DFT results

## trigonal InAl2P3 (P3m1), on the lattice of InAl2As3
PET-OMAD-S (machine-learned potential) results
elastic tensor component C44: 31.20 GPa
Poisson's ratio from the Hill-averaged bulk and shear moduli: 0.197
polycrystalline P-wave velocity: 5.656 km s⁻¹
shear sound speed (polycrystalline): 3.474 km s⁻¹
Debye temperature from elastic constants: 392.6 K

## Y4As2Se3 (P-6m2)
DFT (r2SCAN) results
elastic tensor component C44: 17.77 GPa
Poisson's ratio from the Hill-averaged bulk and shear moduli: 0.318
polycrystalline P-wave velocity: 4.351 km s⁻¹
shear sound speed (polycrystalline): 2.247 km s⁻¹
Debye temperature from elastic constants: 247.5 K

## rhombohedral TiCo3O6 (R3)
MACE-MPA-0 (machine-learned potential) results
elastic tensor component C44: 46.61 GPa
Poisson's ratio from the Hill-averaged bulk and shear moduli: 0.344
polycrystalline P-wave velocity: 6.413 km s⁻¹
shear sound speed (polycrystalline): 3.130 km s⁻¹
Debye temperature from elastic constants: 484.9 K

## VZn3 (Pm-3m)
WC results
elastic tensor component C44: 107.2 GPa
Poisson's ratio from the Hill-averaged bulk and shear moduli: 0.262
polycrystalline P-wave velocity: 5.693 km s⁻¹
shear sound speed (polycrystalline): 3.233 km s⁻¹
Debye temperature from elastic constants: 451.4 K

## trigonal Ta3Nb3C2P4 (P-3m1)
MACE-MPA-0 (machine-learned potential) results
elastic tensor component C44: 68.37 GPa
Poisson's ratio from the Hill-averaged bulk and shear moduli: 0.326
polycrystalline P-wave velocity: 5.253 km s⁻¹
shear sound speed (polycrystalline): 2.670 km s⁻¹
Debye temperature from elastic constants: 368.2 K

## GaAlSb2 (R3m)
DFT-PBEsol results
elastic tensor component C44: 25.92 GPa
Poisson's ratio from the Hill-averaged bulk and shear moduli: 0.254
HV (empirical estimate): 4.416 GPa
polycrystalline P-wave velocity: 4.325 km s⁻¹
shear sound speed (polycrystalline): 2.484 km s⁻¹
Debye temperature from elastic constants: 264.9 K
expt.: Al0.5Ga0.5Sb (alloy, F-43m): Knoop hardness = 335 kgf/mm², or 3.29 GPa (polycrystal)

## rhombohedral ordered Sn0.2Ge0.2Si0.6 (R3m)
MACE-MPA-0 (machine-learned potential) results
elastic tensor component C44: 26.49 GPa

## rhombohedral PbCdSSe (R3m)
PET-OMAD-S (machine-learned potential) results
elastic tensor component C44: 29.81 GPa
Poisson's ratio from the Hill-averaged bulk and shear moduli: 0.325
polycrystalline P-wave velocity: 3.574 km s⁻¹
shear sound speed (polycrystalline): 1.821 km s⁻¹
Debye temperature from elastic constants: 211.1 K

## tetragonal NbAs (I41md), on the lattice of NbP
SevenNet-0 (machine-learned potential) results
elastic tensor component C44: 37.08 GPa
Poisson's ratio from the Hill-averaged bulk and shear moduli: 0.391
polycrystalline P-wave velocity: 5.816 km s⁻¹
shear sound speed (polycrystalline): 2.457 km s⁻¹
Debye temperature from elastic constants: 326.9 K
expt.: unstrained NbAs (Weyl semimetal phase, I41md): Debye temperature = 450 K (single crystal, calorimetric, thermal relaxation calorimetry)

## Cr4TiCN4 (P3m1)
SevenNet-l3i5 (machine-learned potential) results
elastic tensor component C44: 111.8 GPa
Poisson's ratio from the Hill-averaged bulk and shear moduli: 0.315
polycrystalline P-wave velocity: 9.225 km s⁻¹
shear sound speed (polycrystalline): 4.798 km s⁻¹
Debye temperature from elastic constants: 780.2 K

## trigonal SnSi2 (P3m1)
CHGNet 0.3.0 (machine-learned potential) results
elastic tensor component C44: 10.44 GPa
Poisson's ratio from the Hill-averaged bulk and shear moduli: 0.376
HV (empirical estimate): 2.625 GPa
polycrystalline P-wave velocity: 4.782 km s⁻¹
shear sound speed (polycrystalline): 2.129 km s⁻¹
Debye temperature from elastic constants: 243.8 K

## rhombohedral RuNiAl4 (R-3m)
MACE-MPA-0 (machine-learned potential) results
elastic tensor component C44: 37.84 GPa
Poisson's ratio from the Hill-averaged bulk and shear moduli: 0.333
polycrystalline P-wave velocity: 6.001 km s⁻¹
shear sound speed (polycrystalline): 3.005 km s⁻¹
Debye temperature from elastic constants: 396.6 K

## Au (Fm-3m)
DFT (r2SCAN) results
elastic tensor component C44: 26.12 GPa
expt.: C44 = 42 GPa (fcc, 298 K)

## tetragonal Fe4Co3Ni (P4/mmm)
EAM (force field) results
elastic tensor component C44: 122.6 GPa

## Ba3Mo2O7 (I4/mmm)
PET-OMat-S (machine-learned potential) results
elastic tensor component C44: 48.40 GPa

## hexagonal ZrMoS4 (P-6m2)
PBE+D3(BJ) results
elastic tensor component C44: 8.23 GPa
Poisson's ratio from the Hill-averaged bulk and shear moduli: 0.302

## cubic CoCuAl2 (Fm-3m)
DFT (r2SCAN) results
elastic tensor component C44: 127.0 GPa
Poisson's ratio from the Hill-averaged bulk and shear moduli: 0.303
polycrystalline P-wave velocity: 6.605 km s⁻¹
shear sound speed (polycrystalline): 3.512 km s⁻¹
Debye temperature from elastic constants: 509.6 K

## hexagonal HfZrAl3C4 (P-6m2)
PET-OMat-S (machine-learned potential) results
elastic tensor component C44: 158.6 GPa

## Lu4AsPSe3 (P-6m2)
PET-MAD-S 1.6 (machine-learned potential) results
elastic tensor component C44: 11.48 GPa
Poisson's ratio from the Hill-averaged bulk and shear moduli: 0.365
polycrystalline P-wave velocity: 3.557 km s⁻¹
shear sound speed (polycrystalline): 1.639 km s⁻¹
Debye temperature from elastic constants: 186.3 K

## trigonal FeCoPt (P3m1)
MACE-MPA-0 (machine-learned potential) results
elastic tensor component C44: 64.88 GPa
Poisson's ratio from the Hill-averaged bulk and shear moduli: 0.324
polycrystalline P-wave velocity: 4.737 km s⁻¹
shear sound speed (polycrystalline): 2.419 km s⁻¹
Debye temperature from elastic constants: 341.1 K

## L12 TaIr3 (Pm-3m)
vdW-DF-cx results
elastic tensor component C44: 282.0 GPa
Poisson's ratio from the Hill-averaged bulk and shear moduli: 0.239
polycrystalline P-wave velocity: 5.577 km s⁻¹
shear sound speed (polycrystalline): 3.266 km s⁻¹
Debye temperature from elastic constants: 439.6 K

## rhombohedral ZnIn2SnO6 (R-3)
SevenNet-l3i5 (machine-learned potential) results
elastic tensor component C44: 44.76 GPa
Poisson's ratio from the Hill-averaged bulk and shear moduli: 0.316
polycrystalline P-wave velocity: 5.403 km s⁻¹
shear sound speed (polycrystalline): 2.805 km s⁻¹
Debye temperature from elastic constants: 398.1 K

## rhombohedral AlInGa2O6 (R3)
MACE-MPA-0+D3(BJ) (machine-learned potential) results
elastic tensor component C44: 78.48 GPa

## TiSiC2 (P63mc)
SevenNet-0 (machine-learned potential) results
elastic tensor component C44: 45.20 GPa
Poisson's ratio from the Hill-averaged bulk and shear moduli: 0.345
polycrystalline P-wave velocity: 8.804 km s⁻¹
shear sound speed (polycrystalline): 4.282 km s⁻¹
Debye temperature from elastic constants: 629.9 K

## Cu3S2Se (P3m1)
PET-MAD-S 1.6 (machine-learned potential) results
elastic tensor component C44: 19.00 GPa

## trigonal ZrMo3N4 (P-3m1)
PET-OMAD-S (machine-learned potential) results
elastic tensor component C44: 262.8 GPa

## hexagonal ordered In0.5Ga0.5S (P-6m2), on the lattice of InGaSe2
PET-OMAD-S+D3(BJ) (machine-learned potential) results
elastic tensor component C44: 7.49 GPa
Poisson's ratio from the Hill-averaged bulk and shear moduli: 0.142

## cubic TiN (Fm-3m), on the lattice of ScN
DFT-PBE results
elastic tensor component C44: 129.6 GPa
largest atomic spin magnetic moment: 0.000 μ_B
Poisson's ratio from the Hill-averaged bulk and shear moduli: 0.159
polycrystalline P-wave velocity: 7.439 km s⁻¹
shear sound speed (polycrystalline): 4.736 km s⁻¹
Debye temperature from elastic constants: 686.1 K
expt.: unstrained TiN (B1, Fm-3m): Debye temperature = 636 K (calorimetric, computed per mole of metal atoms, not per mole of all atoms, low-temperature specific heat); unstrained TiN (cubic, Fm-3m): Poisson's ratio = 0.19

## trigonal InGaAlAs3 (P3m1)
PET-OMat-S (machine-learned potential) results
elastic tensor component C44: 29.04 GPa
Poisson's ratio from the Hill-averaged bulk and shear moduli: 0.258
HV (empirical estimate): 4.922 GPa
polycrystalline P-wave velocity: 4.603 km s⁻¹
shear sound speed (polycrystalline): 2.629 km s⁻¹
Debye temperature from elastic constants: 295.1 K

## tetragonal Ba2HgZnO4 (P4/mmm)
DFT-PBE results
elastic tensor component C44: 11.60 GPa
Poisson's ratio from the Hill-averaged bulk and shear moduli: 0.310
polycrystalline P-wave velocity: 3.533 km s⁻¹
shear sound speed (polycrystalline): 1.854 km s⁻¹
Debye temperature from elastic constants: 230.0 K

## tetragonal Ce2CuS4 (I4/mmm)
MACE-MPA-0 (machine-learned potential) results
elastic tensor component C44: 9.41 GPa

## tetragonal Zr5CN4 (I4/m)
MACE-MPA-0 (machine-learned potential) results
elastic tensor component C44: 131.4 GPa
Poisson's ratio from the Hill-averaged bulk and shear moduli: 0.245
polycrystalline P-wave velocity: 7.938 km s⁻¹
shear sound speed (polycrystalline): 4.611 km s⁻¹
Debye temperature from elastic constants: 658.7 K